Calculated properties

Compound & Symmetry & System & experiment & Method & Remark & Result \\
\hline
K2Li2TiTe4 & C222 & - & - & SevenNet-0 (machine-learned potential) & - & cell volume per atom 34 Å³/atom \\
rock-salt HfC & Fm-3m & - & - & DFT-LDA & - & DOS within ~0.2 eV of E_F 0.141 states/eV per atom \\
ScGe2TaO8 & I-4m2 & - & - & r²SCAN & - & cell volume per atom 11 Å³/atom \\
MgAg2SiS4 & P-42m & - & - & MGGAC & - & harmonic mean of the directional hole effective masses 1.184 m_e \\
SnHf2S2Se4 & C2 & - & - & PET-OMat-S+D3(BJ) (machine-learned potential) & - & cell volume per atom 24 Å³/atom \\
MgSiAs2 & Pna21 & - & - & r²SCAN & - & harmonic mean of the directional hole effective masses 0.340 m_e \\
Nb5Au & P4/mmm & - & - & r²SCAN & - & softest optical mode frequency at q = 0 (negative if unstable) 58.78 1/cm \\
Sr2CoCu & R3m & - & - & optB88-vdW & - & cell volume per atom 28 Å³/atom \\
Ti2AlN & P6_3/mmc & -1% biaxial strain parallel to (0001) & - & optB86b-vdW & - & DOS within ~0.2 eV of E_F 0.465 states/eV per atom; total energy per atom referenced to zero strain 2.949 meV per atom; direction-averaged in-plane stress σ_ip (positive for tension) -3.481 GPa \\
θ-aluminium oxide & - & (001) biaxial strain, ε_∥ = +2%, ε_⊥ = 0 & unstrained Al2O3 (corundum, R-3c): highest zone-centre phonon = 751 cm⁻¹ (ceramic, Raman backscattering) & GGA-PBEsol & without LO-TO splitting & highest-frequency Γ mode without LO–TO splitting 791 1/cm \\
CaLaIrIn & Amm2 & - & - & PET-MAD-S 1.6 (machine-learned potential) & - & cell volume per atom 27 Å³/atom \\
AlBN2 & R3m & at 6 GPa & - & DFT-LDA & - & cell volume per atom 8 Å³/atom \\
In2Al2As3Sb & R3m & - & - & r²SCAN & - & cell volume per atom 27 Å³/atom \\
Ba4SeTe3 & Cmmm & +0.8% biaxial strain in the (001) plane & - & HSE & - & computed energy band gap 2.4 eV \\
NiAu4Cd & P4/mmm & - & - & HSE & - & DOS within ~0.2 eV of E_F 0.324 states/eV per atom \\
TaTiVSi6 & Fmm2 & - & - & r²SCAN & - & electrical resistivity at 300 K 24 μΩ cm \\